Relaxed structures from a DFT study of Na on Si's site in HfSiO4 (I41/amd)

They can include metastable forms and reference structures, such as a clean host or a free molecule. Learned potentials proposed many of the starting structures, and made any amorphous part.

A periodic cell (Hf16NaO64Si15, charge +2, atomic moments summing to 0.9 μB), relaxed in r2SCAN with forces of up to 0.11 eV/Å left:
96
Lattice="6.5812 -6.5812 5.9708 6.5812 6.5812 5.9708 -6.5812 -6.5812 5.9708" pbc="T T T"
O 1.191 -1.666 2.694
O -1.231 -1.623 2.656
Hf 3.424 1.57 3.743
Si -0.037 -1.655 3.768
O 3.269 -2.886 4.144
O 3.254 -0.452 4.145
O -0.032 -2.89 4.825
O -0.133 -0.478 4.909
Hf -0.004 -4.944 5.227
Si 3.234 -1.671 5.225
O 4.483 -5.01 5.619
O -2.073 -4.944 5.649
O 2.08 1.608 5.572
O 4.501 1.635 5.643
O -4.518 -4.924 5.668
O 2.059 -4.948 5.679
O 2.021 -1.678 6.31
O 4.446 -1.598 6.293
Si -3.286 -4.964 6.719
Si 3.306 -4.952 6.725
Hf 6.5 -1.554 6.665
Si 3.27 1.634 6.713
Hf -0.039 -1.671 6.756
Hf 6.559 4.892 6.756
O 6.371 -3.59 6.887
O -0.02 -6.154 7.145
O -0.029 -3.719 7.149
O 6.561 0.479 7.121
O 6.695 -6.12 7.193
O 6.571 2.871 7.158
O -3.269 -6.167 7.818
O 3.329 -6.142 7.848
O -3.326 -3.761 7.838
O 3.336 -3.748 7.833
O 3.242 0.428 7.794
O 3.259 2.856 7.778
Hf -3.319 -8.26 8.206
Hf 3.274 -8.247 8.21
Si -0.024 -4.935 8.2
Hf 3.254 -1.635 8.213
Si 6.574 1.653 8.239
O 6.358 -5.469 8.381
Na 7.75 -3.651 8.411
O -1.237 -8.194 8.605
O 1.202 -8.172 8.606
O 5.319 -1.596 8.608
O 7.756 -1.548 8.617
O -1.234 -1.626 8.671
O 1.19 -1.631 8.659
O 7.455 -5.464 9.337
O -1.206 -4.931 9.314
O 1.171 -4.927 9.303
O 5.353 1.63 9.303
O 7.798 1.622 9.303
Si -0.018 -8.177 9.677
Hf 3.118 -4.943 9.68
Si 6.522 -1.634 9.696
Hf 3.276 1.638 9.716
Hf 9.871 1.629 9.71
Si -0.012 -1.607 9.757
O 3.279 -9.441 10.106
O 3.267 -7.003 10.136
O 3.256 -2.879 10.111
O 9.782 -2.907 10.102
O 9.853 -0.455 10.1
O 3.261 -0.436 10.128
O 6.565 -3.017 10.578
O -0.004 -9.417 10.711
O -0.032 -6.967 10.766
O -0.017 -2.855 10.808
O 6.54 -0.483 10.83
O -0.007 -0.412 10.877
Hf -0.026 -11.454 11.219
Si 3.257 -8.238 11.205
Hf -0.008 -4.907 11.245
Si 3.266 -1.661 11.198
Si 9.836 -1.677 11.185
Hf 6.603 -5.002 11.355
O 4.509 -4.937 11.464
O 2.067 -4.928 11.608
O 4.466 -8.265 12.307
O 2.038 -8.24 12.285
O 2.062 -1.66 12.301
O 4.503 -1.685 12.254
O 8.618 -1.659 12.263
O 11.057 -1.668 12.27
Si 3.33 -4.928 12.638
Hf 6.557 -1.625 12.707
O 6.587 -3.72 13.104
O 6.576 -6.141 13.156
O 3.344 -6.143 13.722
O 3.333 -3.73 13.732
Hf 3.307 -8.167 14.174
Si 6.58 -4.911 14.232
O 5.352 -4.918 15.277
O 7.797 -4.914 15.288

A periodic cell (Hf16NaO64Si15, charge -2, atomic moments summing to 0.9 μB), relaxed in r2SCAN:
96
Lattice="6.5812 -6.5812 5.9708 6.5812 6.5812 5.9708 -6.5812 -6.5812 5.9708" pbc="T T T"
O -1.227 -1.609 2.665
O 1.225 -1.609 2.665
Si -0.001 -1.628 3.719
Hf 3.208 1.635 3.81
O 3.323 -2.863 4.17
O 3.319 -0.442 4.154
O -0.001 -2.866 4.791
O -0.001 -0.478 4.854
Hf -0.001 -4.926 5.243
Si 3.311 -1.641 5.235
O -4.484 -4.968 5.591
O 4.481 -4.968 5.591
O -2.073 -4.932 5.667
O 2.07 -4.932 5.667
O 4.545 1.648 5.683
O 2.1 1.644 5.795
O 2.091 -1.656 6.304
O 4.519 -1.574 6.314
O 6.578 -3.426 6.485
Si -3.317 -4.946 6.725
Si 3.315 -4.946 6.725
Hf 0 -1.653 6.681
Hf 6.58 5.076 6.678
Hf 6.58 -1.46 6.764
Si 3.347 1.648 6.782
O 6.581 -6.166 6.881
O -0.001 -6.156 7.114
O -0.001 -3.735 7.122
O 6.58 0.532 7.179
O 6.58 2.942 7.15
O -3.303 -6.164 7.789
O 3.301 -6.164 7.79
O -3.365 -3.71 7.776
O 3.362 -3.71 7.775
O 3.377 0.418 7.845
O 3.349 2.873 7.85
Na 6.582 -4.512 8.13
Hf -3.31 -8.205 8.218
Hf 3.308 -8.205 8.216
Si -0.001 -4.953 8.215
Hf 3.291 -1.661 8.212
Si 6.58 1.761 8.24
O -1.225 -8.152 8.596
O 1.223 -8.151 8.597
O -1.227 -1.718 8.575
O 1.225 -1.718 8.576
O 5.38 -1.677 8.624
O 7.78 -1.678 8.623
O -1.216 -4.953 9.285
O 1.214 -4.953 9.285
O 5.369 1.69 9.322
O 7.791 1.69 9.322
O 5.263 -4.989 9.55
O 7.899 -4.99 9.55
Si -0.001 -1.735 9.631
Si -0.001 -8.195 9.655
Si 6.58 -1.648 9.724
Hf 3.289 1.644 9.725
Hf 9.871 1.644 9.726
Hf 3.372 -4.946 9.78
O 3.257 -9.444 10.14
O 3.261 -7.023 10.125
O 3.272 -2.854 10.117
O 9.889 -2.854 10.117
O 3.31 -0.439 10.12
O 9.85 -0.439 10.119
O 0 -9.589 10.463
O -0.001 -0.5 10.639
O -0.001 -2.903 10.742
O -0.001 -7.051 10.809
O 6.58 -2.839 10.81
O 6.581 -0.409 10.763
Hf -0.001 -11.647 11.137
Hf 6.581 -4.97 11.116
Si 3.268 -8.222 11.206
Hf -0.001 -4.896 11.18
Si 3.292 -1.651 11.2
Si 9.869 -1.65 11.2
O 2.035 -4.933 11.654
O 4.479 -4.938 11.765
O 2.061 -8.156 12.284
O 4.488 -8.238 12.276
O 4.508 -1.657 12.273
O 8.653 -1.657 12.273
O 2.079 -1.65 12.269
O 11.082 -1.649 12.269
Hf 6.581 -1.66 12.683
Si 3.232 -4.934 12.753
O 6.58 -6.197 13.097
O 6.58 -3.698 13.146
O 3.201 -6.163 13.816
O 3.23 -3.709 13.821
Si 6.58 -4.968 14.149
Hf 3.289 -8.243 14.184
O 5.336 -5.025 15.198
O 7.824 -5.025 15.198
